Calculated properties

BiAcK₂Te₄ (space group P2/m) / HSE06 / mean atomic volume 40 Å³ per atom
FeCu2Al4 (space group R-3m) / PBEsol / mean atomic volume 14 Å³ per atom
In₅BAs₆ (space group Pm) / r²SCAN / mean atomic volume 26 Å³ per atom
Hg₃PbSSe₃ (space group P3m1), -3% (0001) biaxial strain / PBEsol / mean atomic volume 29 Å³ per atom
CoZrHfSi₂ (space group C2/m) / PBEsol / mean atomic volume 15 Å³ per atom
Pb₂Zr (space group Fddd) / SevenNet-l3i5 (machine-learned potential) / mean atomic volume 28 Å³ per atom
AlPt₇ (space group Fm3̄m), at a pressure of 2 GPa / r²SCAN / mean atomic volume 15 Å³ per atom
InLu₃Mg₂ (space group Cmmm) / r²SCAN / mean atomic volume 25 Å³ per atom
Au₂Hf (space group I4/mmm), at a pressure of 9 GPa / WC / mean atomic volume 17 Å³ per atom
Ni₂W (space group I4/mmm) / r²SCAN+rVV10 / mean atomic volume 12 Å³ per atom
PbGa₂Y₃Ge (space group Cm) / PBEsol / mean atomic volume 23 Å³ per atom
SnTi₂Se₆ (space group P3̄1m), at a pressure of 2 GPa / r²SCAN+D3(BJ) / mean atomic volume 22 Å³ per atom
MoWS₄ (space group Cmm2) / r²SCAN+D3(BJ) / mean atomic volume 18 Å³ per atom
ReMgF₆ (space group R3̄), at a pressure of 10 GPa / r²SCAN / mean atomic volume 11 Å³ per atom
TlCaNaSi (space group F4̄3m) / rev-vdW-DF2 / mean atomic volume 25 Å³ per atom
C₈H₇BrO₂ (space group P1̄) / r²SCAN+D3(BJ)-ATM / mean atomic volume 11 Å³ per atom [lab value: volume = 10.70 Å³/atom (173 K, diffraction)]